{"compound": "L21 InAg2Y", "method": "r²SCAN", "mass density [g/cm³]": 8.29, "formation energy ΔEcp relative to the most competing phases [meV per atom]": -25, "energy of cohesion [eV per atom]": 3.47, "density of states at the Fermi level [per eV per atom]": 0.34}
{"compound": "Pt5CoP", "space_group": "P4/mmm, No. 123", "method": "r²SCAN", "mass density [g/cm³]": 16.86, "energy of cohesion [eV per atom]": 5.40}
{"compound": "Cr3WO5N", "space_group": "P1", "method": "r2SCAN+U", "net magnetization [μB per atom]": 0.00}
{"compound": "GdAl3(BO3)4", "space_group": "R32", "method": "PBE", "net magnetization [μB per atom]": 0.35}
{"compound": "double perovskite calcium orthotellurate", "method": "HSE06", "calculated band gap [eV]": 5.45}
{"compound": "zircon-type scandium arsenate", "space_group": "I41/amd, No. 141", "method": "r²SCAN", "mass density [g/cm³]": 4.41, "energy of cohesion [eV per atom]": 5.51}
{"compound": "RhSeI", "space_group": "P63mc, No. 186", "method": "rev-vdW-DF2", "mass density [g/cm³]": 7.00, "formation energy ΔEcp relative to the most competing phases [meV per atom]": 58}
{"compound": "silver phosphate", "space_group": "Ccc2, No. 37", "method": "r²SCAN", "volume per atom [A^3/atom]": 13.7, "experiment": "Ag3PO4 (P-43n): volume = 13.68 Å³/atom (diffraction)"}
{"compound": "spinel tricobalt tetraselenide", "method": "r²SCAN", "mass density [g/cm³]": 6.58, "formation energy ΔEcp relative to the most competing phases [meV per atom]": -22, "energy of cohesion [eV per atom]": 3.81, "experiment": "density = 6.166 g/cm³ (bornhardtite, calculated from X-ray cell)"}
{"compound": "lead bismuth oxybromide", "space_group": "Cmcm, No. 63", "method": "r2SCANh", "volume per atom [A^3/atom]": 20.8}
{"compound": "Ba4Mn3O10", "space_group": "Cmce", "method": "r2SCAN+U", "volume per atom [A^3/atom]": 14.1}
{"compound": "Y3O4Cl", "space_group": "R-3m, No. 166", "method": "r2SCAN+rVV10", "net magnetization [μB per atom]": 0.00}
{"compound": "L12 Al3Lu", "method": "r²SCAN", "volume per atom [A^3/atom]": 18.0}
{"compound": "PtCa2N2", "space_group": "I4/mmm, No. 139", "method": "r²SCAN", "ΔHf [eV per atom]": -0.86}
{"compound": "RuMnO3", "space_group": "P-1, No. 2", "method": "r2SCAN+rVV10", "ΔHf [eV per atom]": -1.55}
{"compound": "LuScOs2", "space_group": "Fm-3m", "method": "r²SCAN", "volume per atom [A^3/atom]": 17.4}
{"compound": "BeZn2MgTe4", "space_group": "I-4, No. 82", "method": "HSE06", "calculated minimum direct band gap [eV]": 2.84}
{"compound": "Ba3AsI3", "space_group": "I4132, No. 214", "method": "r2SCAN+rVV10", "volume per atom [A^3/atom]": 45.5}
{"compound": "NiBa2PoO6", "space_group": "Fm-3m, No. 225", "method": "PBE0", "maximum local moment m_max [Bohr magnetons]": 1.70, "magnetisation μ0M [T]": 0.00, "ferromagnetic stabilization energy relative to the lowest competing magnetic order [meV per magnetic atom]": -57}
{"compound": "RuSn", "space_group": "P213", "method": "r²SCAN", "mass density [g/cm³]": 10.65, "formation energy ΔEcp relative to the most competing phases [meV per atom]": 90, "energy of cohesion [eV per atom]": 4.81}
{"compound": "NiMnO3H", "space_group": "Cmc21, No. 36", "method": "r2SCAN+U", "net magnetization [μB per atom]": 0.00}
{"compound": "thallium iodide", "space_group": "Fd-3m, No. 227", "method": "r2SCAN+rVV10", "net magnetization [μB per atom]": 0.00}
{"compound": "CuRbO2", "space_group": "Cmcm, No. 63", "method": "r²SCAN", "mass density [g/cm³]": 3.87, "formation energy ΔEcp relative to the most competing phases [meV per atom]": -95, "energy of cohesion [eV per atom]": 3.72}
{"compound": "Si2O5H2", "space_group": "Ccc2, No. 37", "method": "r²SCAN", "calculated minimum direct band gap [eV]": 6.23}
{"compound": "LiCoC2N4", "space_group": "C2/c, No. 15", "method": "r2SCAN+rVV10", "volume per atom [A^3/atom]": 9.2}
{"compound": "CoThS3", "space_group": "Cmcm", "method": "r²SCAN", "volume per atom [A^3/atom]": 19.7}
{"compound": "CdBe4MgAs4", "space_group": "R3m, No. 160", "method": "HSE06", "net magnetization [μB per atom]": 0.00}
{"compound": "KInO2", "space_group": "I-42d", "system": "compare: structure", "method": "PBEsol", "V0 (PBEsol) [A^3/atom]": 17.79, "formation energy calculated with the PBEsol functional [eV per atom]": -1.547}
{"compound": "Ra(PF6)2", "space_group": "P-1", "system": "start: r²SCAN", "method": "GW (G0W0 from r2SCAN)", "calculated band gap [eV]": 13.11}
{"compound": "vanadium(II) fluoride", "space_group": "P42/mnm, No. 136", "method": "PBE", "shear modulus of elasticity [GPa]": 25, "Young's modulus of elasticity [GPa]": 69}
{"compound": "AuLa2I2", "space_group": "R-3m, No. 166", "method": "r2SCAN+D3", "mass density [g/cm³]": 6.57, "formation energy ΔEcp relative to the most competing phases [meV per atom]": 40, "density of states at the Fermi level [per eV per atom]": 0.45}
{"compound": "Ba3TeF4", "space_group": "P4/mmm, No. 123", "method": "r2SCANh", "volume per atom [A^3/atom]": 24.2}